Computed values

HSE06 predicts that Ba4Hf3O10 (space group I4/mmm) (under uniaxial strain of -1% in the [001] direction) has a calculated band gap of 5.1 eV.
PBEsol gives SrNbPO2 (space group P4/mmm) a calculated band gap of 0.0 eV.
PBEsol gives Sc2Ir2Al (space group Immm) an enthalpy of formation of -0.9 eV per atom.
PET-OMat-S (machine-learned potential) predicts that CuGaSeTe (space group R3m) has a c44 of 19.37 GPa, a VRH Poisson's ratio of 0.362, an aggregate compressional wave velocity VP of 3.596 km/s, a polycrystalline shear wave velocity of 1.673 km/s and a Debye temperature from elastic constants of 189.6 K.
r2SCAN+D3(BJ) gives C16H8S3 (space group P212121) a hole effective mass mh* harmonically averaged over directions of 4.540 m0.
LDA gives V2Se (space group P4/nmm) (+0.8% uniaxial strain along [001]) a DOS within ~0.2 eV of EF of 0.848 states/eV per atom.
r2SCAN predicts that C15 YCo2 (+1.6% equibiaxial strain in (111)) has a DOS within ~0.2 eV of EF of 0.811 states/eV per atom, a near-EF spin polarization of -66.90 % and a largest on-site spin moment of 1.511 Bohr magnetons.
v2-sregTM predicts that TiMoMn4 (space group F-43m) (-1.6% equibiaxial strain in (001)) (remark: doubtful: the average over energy may be far from the value at the Fermi level itself, and can even change the other way) has a DOS within ~0.2 eV of EF of 1.467 states/eV per atom.
LAK gives Sc2SiSe (space group R-3m) (on the lattice of Sc2SiS) a DOS within ~0.2 eV of EF of 0.190 states/eV per atom and an average band velocity magnitude at EF of 5.829 10⁵ m/s.
TPSS gives Cs3KAg2Sb2 (space group Pm) a hole effective mass mh* harmonically averaged over directions of 1.919 m0.
r2SCAN+D3(BJ) gives AuCl3 (space group P21/c) (at 2 GPa) a largest Au–ligand distance in the first coordination shell of 2.346 Å and a volumetric change of -10.20 %.
PBEsol predicts that BaMgAg2Ta2O8 (space group P-3) (remark: doubtful) has a hole effective mass mh* harmonically averaged over directions of 3.017 m0.
MACE-MPA-0 (machine-learned potential) predicts that MnFe3Co2Ni2 (space group Amm2) has a VRH shear modulus G of 57.17 GPa, an isotropic Young's modulus in the Voigt–Reuss–Hill (VRH) scheme of 150.2 GPa, a VRH Poisson's ratio of 0.314, an aggregate compressional wave velocity VP of 5.068 km/s, a polycrystalline shear wave velocity of 2.639 km/s and a Debye temperature from elastic constants of 388.7 K.
PBEsol predicts that RbRhSe2 (space group R-3m) has a me* of 0.26 m0.
HSE06 gives LiSe8 (space group Cm) a calculated band gap of 0.0 eV.
PBEsol predicts that Mn2Au5 (space group C2/m) (nonmagnetic calculation) has an atomic volume of 16 Å³ per atom. When Mn2Au5 (C2/m) is measured, the volume is 16.67 Å³/atom (diffraction).
HSE06+D3(BJ) predicts that ordered Hf0.75Ti0.25SSe (space group P-3m1) (+1% equibiaxial strain in (0001)) has a calculated smallest direct gap of 0.863 eV.
SevenNet-l3i5 (machine-learned potential) gives Ni2AgSn (space group Ama2) (under 4 GPa pressure) an atomic volume of 15 Å³ per atom.
HSE06 predicts that BeAg2SiS4 (space group C2) (ordered, space group C2) has an atomic volume of 20 Å³ per atom.
r2SCAN gives SrCu2O2 (space group I41/amd) an atomic volume of 15 Å³ per atom.
r2SCAN gives CdHfN2 (space group I41/amd) a VRH shear modulus G of 97.52 GPa, an isotropic Young's modulus in the Voigt–Reuss–Hill (VRH) scheme of 250.4 GPa, a c11 of 357.6 GPa, a c12 of 174.3 GPa and a c13 of 137.8 GPa.
PET-OMat-S (machine-learned potential) gives Co2Pt2NiAl (space group C2/m) an atomic volume of 13 Å³ per atom.
LDA gives ordered RuMoSi1.5Ge0.5 (space group P4mm) an atomic volume of 13 Å³ per atom.
r2SCAN predicts that NiTiO3 (space group R32) (-3% equibiaxial strain in (0001)) (remark: not the ground state) has an atomic volume of 10 Å³ per atom. Experimentally, unstrained NiTiO3 (R-3) has a volume of 10.08 Å³/atom (diffraction).